Calculated properties

At the r2SCAN level, BaZnOS in P3m1, No. 156 shows a density of 4.858 g cm⁻³, an average nearest-neighbor distance of 2.188 Å, a lattice parameter along the a axis of 4.024 Å, a cell length c of 6.112 Å and an average nearest-neighbor distance at the 3-coordinate S site of 2.461 Å. According to LDA, K2HgSnSe4 in I-42m (+3% biaxial strain in the (001) plane) has a calculated band gap of 1.37 eV. In the lab, unstrained K2HgSnSe4 (tetragonal) shows a band gap of 2.01 eV. According to r2SCAN+SOC, TaNbMo2C3 in R3m has a D(E) averaged from about 0.2 eV below to about 0.2 eV above E<sub>F</sub> of 0.453 states/eV per atom. At the WC level, Cs<sub>3</sub>Ga<sub>3</sub>Sb<sub>2</sub>AsH<sub>3</sub> in R3, No. 146 shows an energy of mixing ΔE<sub>mix</sub> (reference states: CsGaSbH and CsGaAsH, both in space group P3m1) of 0.353 meV atom⁻¹. At the LDA level, InAl<sub>2</sub>As<sub>2</sub>Sb in Pm, No. 6 shows an E<sub>form</sub> of -0.28 eV atom⁻¹. At the HSE06 level, Cu2MgSnSSe3 in Cm shows an E<sub>form</sub> of -0.67 eV atom⁻¹. According to PBEsol+D3(BJ), CsCuCl<sub>2</sub> in R-3m, No. 166 has a calculated minimum vertical band gap of 3.117 eV. At the non-SCC DFTB (tight binding) level, cubic BN (uniaxially strained by +3.6% along [001], zero transverse strain) (remark: without LO-TO splitting) shows a maximum zone-center phonon frequency (no LO-TO splitting) of 828 1/cm. Experimentally, unstrained BN (F-43m) has a highest zone-centre phonon of 1054 cm⁻¹.